Calculated properties

CsNaMg2P2 (P4mm) by MACE-MPA-0 (machine-learned potential) -> elastic constant C11 66.18 GPa, elastic constant C12 5.08 GPa, elastic constant C13 8.64 GPa, elastic constant C33 23.59 GPa, elastic constant C44 -0.53 GPa
Cd3Be5S4Se4 (P3m1), at 16 GPa by DFT-PBEsol -> volume 16.2 Å³ per atom
Hf3Si5Ge (C2) by PET-MAD-S 1.6 (machine-learned potential) -> bulk modulus 133 GPa
PbMgS2 (P3m1, trigonal) by PET-MAD-S 1.6 (machine-learned potential) (remark: without LO-TO splitting) -> highest zone-center phonon 328 cm⁻¹
YGeTaO6 (P312, trigonal) by N12 -> shear modulus (Hill average) 78.68 GPa, Young's modulus (Hill average) 204.2 GPa, elastic constant C11 322.8 GPa, elastic constant C12 146.6 GPa, elastic constant C13 108.2 GPa
zinc-blende GaN by SevenNet-0 (machine-learned potential) -> Vickers hardness (empirical estimate) 12.84 GPa, longitudinal speed of sound in a polycrystal 7.081 km/s, transverse speed of sound in a polycrystal 3.790 km/s, elastic Debye temperature 554.5 K; vs experimental value: Knoop hardness 1830 kgf/mm² (zincblende); GaN (P63mc): transverse speed of sound 4.44 km/s (from the single-crystal elastic constants); GaN (wurtzite, P63mc): longitudinal speed of sound 8 km/s, Debye temperature 600 K
PdCu4 (P42/m, tetragonal), -1.2% isotropic strain within the (001) plane by DFT (r2SCAN) -> strain normal to the (001) plane 1.845 %
CrFe2Ni5 (I4/mmm, tetragonal) by DFT (r2SCAN) (remark: doubtful: it relaxed to a cell whose proportions differ from the given one's by over 8%) -> magnetic moment 1.66 μB per atom
CoPtNi (P3m1, trigonal), +1.5% isotropic strain within the (11-20) plane by EAM (force field) -> energy relative to the unstrained cell 4.600 meV/atom, mean in-plane stress, positive in tension 4.016 GPa
TaSn2S6 (R-3, rhombohedral) by rVV10 -> bulk modulus 37 GPa
MgY2SnO6 (P-6m2, hexagonal) by SG4 -> electron effective mass 0.56 electron masses
Cd4Mg3S2Se5 (R3m, rhombohedral) by hybrid DFT (HSE06) -> lattice constant a 3.901 Å, lattice constant c 67.15 Å, density 5.525 g/cm³, mean distance to the nearest neighbour 2.744 Å, shortest distance from S to its first shell of neighbours 2.661 Å, longest distance from S to its first shell of neighbours 2.756 Å